DFT results

compound; space group; case; measured; theory; remark; ionization energy [eV]
Cd2HgSeTe2; P3m1; (11-20) face, film 9.0 angstroms in thickness; -; PBEsol; -; 5.3
LiI; Fm-3m; (110) face, film 12.8 angstroms in thickness; LiI (Fm-3m): ionisation energy = 7.3 eV (photoemission threshold); HSE06@PBE; -; 6.6
CaMg2Sb2; P-3m1; (10-11) surface, 17.7 Å film; -; PBEsol; -; 4.9
CdGeN2; P3m1; (11-20) face, film 6.6 angstroms in thickness; -; PBEsol; -; 5.2
ZrSiN2O; Cc; (010) face, film 11.5 angstroms in thickness; -; HSE06; -; 6.9
ordered Ca0.5Sr0.5F2; R-3m; (11-20) face, film 4.0 angstroms in thickness; -; PBEsol; -; 7.1
polar orthorhombic HfO2; Pca21; (100) face, film 7.8 angstroms in thickness; -; PBE; -; 7.2
LiAlS2; P3m1; (11-20) face, film 7.5 angstroms in thickness; -; PBEsol; -; 6.2
AlCl3; C2/m; isolated sheet, 5-layer; -; r2SCAN+rVV10; -; 8.1
ordered In0.75Ga0.25Se; Pm; isolated sheet, layer number N = 1; -; PBE0@PBE; doubtful; 6.8
zinc-blende GaAs; F-43m; (110) face, film 8.1 angstroms in thickness; ionisation energy = 5.56 eV (single crystal, (110) face, cleaved surface, photoelectric yield); LDA; -; 5.1
wurtzite AlAs; P63mc; (10-10) face, film 13.9 angstroms in thickness; AlAs (F-43m): ionisation energy = 6 eV; revPBE; -; 5.2
2H-WS2; P63/mmc; sheet, 2 layers; WS2 (R3m): ionisation energy = 5.74 eV (film, 1 layer); PBE; -; 5.4
ordered W0.5Mo0.5S2; Pmma; isolated sheet, 2-layer; -; PBE+D3(BJ); -; 5.4
Bi2Sb4Se6Te3; C2/m; isolated sheet, 2-layer; -; PBE+D3(BJ); -; 5.2
SiC; -; isolated sheet; -; HSE06; -; 5.5